Computed values

Within HSE06+D3(BJ), TiSTe [P-6m2] (at 4.5 GPa) is found to have a theoretical Eg of 0.00 eV. Zn5Se4Te [I-4m2] (+2% biaxial strain in the (100) plane) was studied in r2SCAN+D4, where its total energy per atom referenced to zero strain equals 6.966 meV atom⁻¹ and its ⟨σ∥⟩ (tension positive) equals 2.328 GPa. Cd5STe4 [No. 119] was studied in rMGGAC, where its theoretical minimum direct energy gap equals 1.866 eV. Within MACE-MPA-0 (machine-learned potential), D019 Fe3Sn [No. 194] (-2.4% biaxial strain in the (0001) plane) is found to have a lowest zone-centre optic mode frequency (negative when imaginary) of 74.35 cm⁻¹. Within PET-OMat-S (machine-learned potential), Pb3Sn2SeTe4 [R-3m] (+1.6% biaxial strain in the (11-20) plane, other dimensions held) (remark: without LO-TO splitting) is found to have a top zone-centre optical mode of 132 cm⁻¹. Within r2SCAN, CsCdTlCl6 [No. 149] (+1.5% biaxial strain in the (0001) plane) is found to have a total energy per atom referenced to zero strain of 1.476 meV atom⁻¹ and a ⟨σ∥⟩ (tension positive) of 0.453 GPa. SnZr3 [No. 139] was studied in HSE06, where its electronic density of states near the Fermi level (within about 0.2 eV) equals 0.652 states/eV per atom and its average Fermi velocity equals 4.283 10⁵ m/s. Within LDA, ZrSe2I2 [No. 12] is found to have a theoretical Eg of 0.98 eV. Zn2SnSiN4 [No. 82] was studied in LDA, where its θD^el equals 588.1 K. Within r2SCAN, CaAu2Si2 [I4/mmm] is found to have an electron-phonon resistivity at 300 K of 12.8 μΩ cm. Within PET-OMat-S (machine-learned potential), Cd4MgZnSe5Te [No. 8] (-3% biaxial strain in the (001) plane) is found to have an average volume per atom of 28.5 Å^3/atom. FeB (iron monoboride) [No. 63] (-1.2% biaxial strain in the (001) plane) was studied in r2SCAN (remark: without LO-TO splitting), where its top zone-centre optical mode equals 812 cm⁻¹. Within rev-vdW-DF2, Pd4SnBi [No. 216] is found to have a formation energy per atom of -0.12 eV/atom. TiP-type ZrAs [P63/mmc] (at 10 GPa) was studied in optPBE-vdW, where its average volume per atom equals 19.4 Å^3/atom. As measured, ZrAs (P63/mmc) at ambient pressure has a volume of 20.16 Å³/atom (diffraction). HfPtNiZn [F-43m] (+2% biaxial strain in the (111) plane) was studied in PET-OMat-S (machine-learned potential), where its average volume per atom equals 15.7 Å^3/atom. LiAsF6 (lithium hexafluoroarsenate(V)) [No. 148] was studied in PBEsol, where its lowest zone-centre optic mode frequency (negative when imaginary) equals 83.09 cm⁻¹. Within r2SCAN, wolframite-type InVO4 [P2/c] (at 3 GPa) is found to have a theoretical Eg of 2.01 eV. Within PBEsol, Be3Mg2CdSe6 [No. 5] is found to have an electron effective mass m* of 0.19 m₀. MgAg2SiSe4 [Pmn21] was studied in PET-MAD-S 1.6 (machine-learned potential) (remark: without LO-TO splitting), where its top zone-centre optical mode equals 421 cm⁻¹. Within HSE06, Ni2Sn3 [No. 164] is found to have a formation energy per atom of -0.08 eV/atom. Within PBEsol, K5AuO2S [No. 123] is found to have an elastic constant C33 of 78.33 GPa, an elastic constant C44 of 7.40 GPa, a ν (Hill average) of 0.302, a longitudinal sound velocity vl (polycrystalline) of 3.768 km/s, an aggregate shear-wave velocity VS of 2.006 km/s and a θD^el of 222.4 K. HfRuC [No. 189] was studied in HSE06, where its theoretical Eg equals 0.00 eV. SrCoO6Cl [No. 149] was studied in MS2, where its formation energy per atom equals -0.94 eV/atom. Within rev-vdW-DF2, GaSb3Se4Te2 [No. 160] (+1.6% biaxial strain in the (0001) plane) is found to have a theoretical Eg of 0.00 eV.